{"compound": "Au₅Sc", "space_group": "No. 123", "method": "hybrid DFT (HSE06)", "volume per atom [A^3/atom]": 18.1}
{"compound": "chalcopyrite GaCuSe₂", "system": "uniaxial strain ∥ [100]: +0.8%", "experiment": "unstrained GaCuSe2 (I-42d): volume = 21.76 Å³/atom (293 K, diffraction)", "method": "r2SCAN+D3(BJ)-ATM", "volume per atom [A^3/atom]": 21.6}
{"compound": "L10 NiFe", "space_group": "P4/mmm", "system": "+1.5% biaxial strain in the (110) plane", "experiment": "unstrained NiFe (P4/mmm): volume = 11.49 Å³/atom (diffraction)", "method": "hybrid DFT (HSE06)", "remark": "doubtful: it relaxed to a cell whose proportions differ from the given one's by over 8%", "volume per atom [A^3/atom]": 12.1}
{"compound": "InCuPdHf", "space_group": "No. 216", "method": "PET-OMat-S (machine-learned potential)", "volume per atom [A^3/atom]": 17.2}
{"compound": "V2Se", "space_group": "P4/nmm", "method": "vdW-DF3-opt1", "volume per atom [A^3/atom]": 15.5}
{"compound": "Ca₄Sr₃BaSb₄", "space_group": "No. 38", "method": "PET-OMat-S (machine-learned potential)", "volume per atom [A^3/atom]": 35.9}
{"compound": "CuBS₂", "space_group": "No. 122", "method": "PET-OMat-S (machine-learned potential)", "volume per atom [A^3/atom]": 14.2}
{"compound": "CuYOS", "space_group": "No. 129", "system": "external pressure of 5 GPa", "method": "WC", "volume per atom [A^3/atom]": 14.1}
{"compound": "HfZrMoRh", "space_group": "P4mm", "method": "hybrid DFT (HSE06)", "volume per atom [A^3/atom]": 17.8}
{"compound": "Pb₃In₄GeTe₄", "space_group": "No. 8", "method": "r2SCAN+rVV10", "volume per atom [A^3/atom]": 36.0}
{"compound": "Cd₄K₂Cs₂AsP₃", "space_group": "No. 8", "system": "external pressure of 1 GPa", "method": "CAM-B3LYP", "volume per atom [A^3/atom]": 30.3}
{"compound": "half-Heusler CoTiSb", "system": "uniaxial strain ∥ [110]: -2%", "method": "PET-OMAD-S (machine-learned potential)", "volume per atom [A^3/atom]": 16.3}
{"compound": "Zr2Se", "space_group": "P63/mmc", "system": "+1.5% biaxial strain in the (11-20) plane", "experiment": "unstrained Zr2Se (Pnnm): volume = 19.91 Å³/atom (diffraction)", "method": "DFT-LDA", "volume per atom [A^3/atom]": 21.1}
{"compound": "HfSrF₆", "space_group": "No. 166", "experiment": "HfSrF6 (P21/c): volume = 15.94 Å³/atom (293 K, diffraction)", "method": "MS0", "volume per atom [A^3/atom]": 14.1}
{"compound": "CaTi2O4-type Al₂MgO₄", "experiment": "Al2MgO4 (Fd-3m): volume = 9.45 Å³/atom (diffraction)", "method": "r2SCAN+D4", "volume per atom [A^3/atom]": 8.5}
{"compound": "AlGa₂As₃", "space_group": "No. 156", "method": "GFN1-xTB (tight binding)", "volume per atom [A^3/atom]": 23.2}
{"compound": "LuKO₂", "space_group": "No. 194", "method": "DFT (PBEsol)", "volume per atom [A^3/atom]": 15.0}
{"compound": "Zn₄STe₃", "space_group": "No. 160", "method": "hybrid DFT (HSE06)", "volume per atom [A^3/atom]": 26.7}
{"compound": "Ga₂In₂AsP₃", "space_group": "No. 160", "system": "external pressure of 1 GPa", "method": "DFT (PBEsol)", "volume per atom [A^3/atom]": 23.2}
{"compound": "zinc-blende GaP", "space_group": "F-43m", "experiment": "volume = 20.24 Å³/atom (diffraction)", "method": "BEEF-vdW", "volume per atom [A^3/atom]": 21.0}
{"compound": "Zn₃Pd₂Sc", "space_group": "No. 191", "method": "PET-MAD-S 1.6 (machine-learned potential)", "volume per atom [A^3/atom]": 16.0}
{"compound": "GaWS₄", "space_group": "No. 12", "method": "DFT (r2SCAN)", "volume per atom [A^3/atom]": 19.3}
{"compound": "SnRb₂As₂", "space_group": "No. 72", "experiment": "volume = 36.15 Å³/atom (diffraction)", "method": "optB88-vdW", "volume per atom [A^3/atom]": 37.4}
{"compound": "La₂C₂N₄ClF", "space_group": "No. 6", "method": "DFT (r2SCAN)", "volume per atom [A^3/atom]": 15.3}
{"compound": "Al₃Fe₃PtRu₂Ti₃", "space_group": "No. 44", "method": "DFT (PBEsol)", "volume per atom [A^3/atom]": 13.0}
{"compound": "Al₂InPAs₂", "space_group": "No. 44", "system": "external pressure of 2 GPa", "method": "GFN1-xTB (tight binding)", "volume per atom [A^3/atom]": 22.2}
{"compound": "Cd7Se6Te", "space_group": "R3m", "method": "DFT (PBEsol)", "volume per atom [A^3/atom]": 28.9}
{"compound": "CdI2-type HfS₂", "system": "uniaxial strain ∥ [1-100]: +3.6%", "method": "r2SCAN+D3(BJ)", "volume per atom [A^3/atom]": 22.7}
{"compound": "InGaSrS₄", "space_group": "No. 125", "method": "r2SCAN+rVV10", "volume per atom [A^3/atom]": 24.3}
{"compound": "Sn3S5Se", "space_group": "P31m", "system": "-0.75% biaxial strain in the (0001) plane", "method": "PET-OMAD-S+D3(BJ) (machine-learned potential)", "volume per atom [A^3/atom]": 21.4}
{"compound": "BrCl", "space_group": "No. 63", "method": "r2SCAN+D3(BJ)", "remark": "doubtful: it relaxed to a cell whose proportions differ from the given one's by over 8%", "volume per atom [A^3/atom]": 29.0}
{"compound": "NaClF₆", "space_group": "No. 148", "method": "PBE0-1/3", "volume per atom [A^3/atom]": 13.1}